GdCrTeO6 in P-31c | r2SCAN meta-GGA | shear modulus 74 GPa | Young's modulus 193 GPa
Sr3Pt2Zn3 in Cmcm, orthorhombic | r2SCAN meta-GGA | shear modulus 19 GPa | Young's modulus 51 GPa
Fe2Co5Al in Pbam, orthorhombic, (041)-oriented surface | r2SCAN meta-GGA | work function 4.84 eV
MoCr2C in Cmcm, (131) surface, no spin | r2SCAN meta-GGA | surface energy 3.13 J/m2
Sc4SbTe3 in I4/mmm, tetragonal | r2SCAN meta-GGA | formation energy -1.25 eV/atom
CrSn3Ge8Te12 in Cm, monoclinic | r²SCAN+rVV10 | formation energy -0.09 eV/atom
CoPd3Si8 in Pm-3m | r2SCAN meta-GGA | volume 15.0 Å³/atom
1T-Nb2CS2 | vdW-DF-cx | magnetic moment 0.00 μB/atom
Ba5Sc6O14 in Cmc2_1, orthorhombic, fluorine interstitial | r²SCAN, against HSE06's band edges | defect's donor level, below the conduction-band bottom 3.74 eV | defect's acceptor level, above the valence-band top 1.32 eV | defect's deepest level, from the nearer band edge 1.32 eV
MgRh2Sb in Fm-3m, (331) surface | r2SCAN meta-GGA | surface energy 0.94 J/m2
Ti2AsTe2 in R-3m, rhombohedral | DFT (PBEsol) | magnetic moment 0.00 μB/atom
PbHfO3 (lead hafnate) in I4/m, tetragonal | HSE06 hybrid DFT | theoretical band gap 3.42 eV [experimental value: PbHfO3 (perovskite, Pbam): band gap = 3.4 eV (optical measurement)]